Calculations on LiBC in P63/mmc with r2SCAN meta-GGA yield a mean atomic volume of 8 Å³ per atom.

Calculations on ZrMo₂Mn in F4̄3m with RPA@PBEsol (remark: doubtful: it includes the strain energy of another functional's geometry) yield a ΔEf of 0.0 eV/atom.

Calculations on Ag₂SrCaMg₂Si₂N₆ in C2 with r2SCAN meta-GGA yield a mean atomic volume of 13 Å³ per atom.

With HSE06 hybrid DFT, we obtain for Ba3V2O8 in R-3m a mean atomic volume of 16 Å³ per atom. As measured, it has a volume of 15.79 Å³/atom (diffraction).

With HSE06 hybrid DFT, we obtain for TaMnCu₆ in P4/mmm (on the lattice of TaMnNi6) an electronic density of states near the Fermi level (within about 0.2 eV) of 0.345 states/eV per atom, a DOS spin polarization near EF of -5.61 % and a max. atomic spin moment ms of 4.207 Bohr magnetons.

Calculations on Sc₃HfN₄ in Cmmm (-2% uniaxial strain along [001]) with DFT (PBEsol) yield a calculated bandgap of 0.0 eV.

With DFT (PBEsol), we obtain for Sr₂InBi₅ in Cmmm (+2.25% shear strain between [100] and [010]) an electronic density of states near the Fermi level (within about 0.2 eV) of 0.647 states/eV per atom, an E_strain of 1.342 meV/atom and a shear stress component of 0.620 GPa.

With r2SCAN meta-GGA, we obtain for Mg₂RhAl in P6₃/mmc a calculated bandgap of 0.0 eV.